- orthorhombic ordered TiSi₀.₅Ge₀.₅ (Pmmm, No. 47): DFT-LDA E_f -0.55 eV per atom
- B2 CuZr: r2SCAN meta-GGA E_f -0.10 eV per atom
- orthorhombic ordered W₀.₅Mo₀.₅ (Cmmm, No. 65): DFT (PBE) E_f 0.00 eV per atom
- AlB6Sb7 (Fmm2): vdW-DF (remark: doubtful: it includes the strain energy of another functional's geometry) E_f 0.83 eV per atom
- cubic ordered Mg₀.₅Zn₀.₅Ga₂O₄ (F4̄3m, No. 216): DFT (PBEsol) (remark: doubtful: it includes the strain energy of another functional's geometry) E_f -2.04 eV per atom
- rhombohedral Ba₂BiTaS₆ (R3̄, No. 148): PET-OMat-S (machine-learned potential) E_f -1.24 eV per atom
- tetragonal TiWO₅ (I4mm, No. 107): r2SCAN meta-GGA (remark: doubtful: it includes the strain energy of another functional's geometry) E_f -2.56 eV per atom
- monoclinic Mg₅Cd₂O₇ (C2/m, No. 12): optB86b-vdW (remark: doubtful: it includes the strain energy of another functional's geometry) E_f -2.39 eV per atom
- tetragonal TiNbCo₆ (P4/mmm, No. 123): DFT (PBE) (remark: doubtful: it includes the strain energy of another functional's geometry) E_f -0.17 eV per atom
- tetragonal ordered Hf₀.₅Ti₀.₅O₂ (P4̄m2, No. 115): SCAN E_f -3.55 eV per atom; vs lab value: HfTiO4 (orthorhombic alpha-PbO2 type, disordered, Pbcn): formation enthalpy -2034 kJ/mol (powder, 298 K, oxide-melt solution calorimetry with tabulated oxide enthalpies)
- rhombohedral CuInC₂O₆ (R3̄, No. 148): MACE-MPA-0 (machine-learned potential) E_f -1.37 eV per atom
- monoclinic ordered Li₄Sr₀.₅Ca₀.₅B₂O₆ (P2/m, No. 10): SCAN (remark: doubtful: it includes the strain energy of another functional's geometry) E_f -2.68 eV per atom
- tetragonal ordered Hg₀.₂Mg₀.₈Te (I4̄, No. 82): vdW-DF-cx (remark: doubtful: it includes the strain energy of another functional's geometry) E_f -0.68 eV per atom
- Bi2RuFeO6 (R3): TPSS (remark: doubtful: it includes the strain energy of another functional's geometry) E_f -1.10 eV per atom
- monoclinic Al₂Te₃ (Cc, No. 9): vdW-DF-cx E_f -0.42 eV per atom; vs lab value: Al2Te3 (phase not stated): formation enthalpy -76.2 kcal/mol (298 K, calorimetry)
- Cd6S2Se3Te (P3m1): WC E_f -0.52 eV per atom
- Ti2VCN2 (P3m1): r2SCAN+rVV10 (remark: doubtful: it includes the strain energy of another functional's geometry) E_f -1.51 eV per atom
- trigonal GaCCl (P3̄m1, No. 164): PET-OMAD-S (machine-learned potential) (remark: doubtful: it includes the strain energy of another functional's geometry) E_f -0.09 eV per atom
- fluorite-type SnO₂: DFT (PBE) (remark: doubtful: it includes the strain energy of another functional's geometry) E_f -1.31 eV per atom; vs lab value: SnO2 (P42/mnm): formation enthalpy -577.6 kJ/mol (298 K)
- cubic Co₂₁In₂B₆ (Fm3̄m, No. 225): DFT (PBE) E_f -0.14 eV per atom
- monoclinic Au₄PO₄Br (C2/m, No. 12): DFT (PBE) (remark: doubtful: it includes the strain energy of another functional's geometry) E_f 0.26 eV per atom
- rhombohedral Ba₂LaSbO₆ (R3̄, No. 148): DFT (PBE) E_f -2.59 eV per atom
- Ni4InGa (P-6m2): DFT (PBE) (remark: doubtful: it includes the strain energy of another functional's geometry) E_f -0.09 eV per atom
- monoclinic CoPd₃Si₄ (Pm, No. 6): DFT (PBE) (remark: doubtful: it includes the strain energy of another functional's geometry) E_f -0.52 eV per atom
- rhombohedral TaTiCSi (R3m, No. 160): DFT-LDA E_f -0.67 eV per atom
- tetragonal LaNi₂BiSi (I4mm, No. 107): PET-OMat-S (machine-learned potential) E_f -0.54 eV per atom
- Hf6CN5 (C2/m): r2SCAN meta-GGA E_f -1.89 eV per atom
- tetragonal Nb₄CoP (P4/mcc, No. 124): DFT-LDA (remark: doubtful: it includes the strain energy of another functional's geometry) E_f -0.50 eV per atom
- monoclinic ordered PtMoSe₀.₅Te₃.₅ (Pm, No. 6): DFT (PBEsol) (remark: doubtful: it includes the strain energy of another functional's geometry) E_f -0.26 eV per atom
- Ga6AsSb5 (Cm): r2SCAN+SOC (remark: doubtful: it includes the strain energy of another functional's geometry) E_f -0.24 eV per atom
- cubic TaCo₂ (Fd3̄m, No. 227): DFT (PBEsol) E_f -0.26 eV per atom
- orthorhombic CdSrCuO₃ (Imm2, No. 44): PBE+rVV10L (remark: doubtful: it includes the strain energy of another functional's geometry) E_f -1.46 eV per atom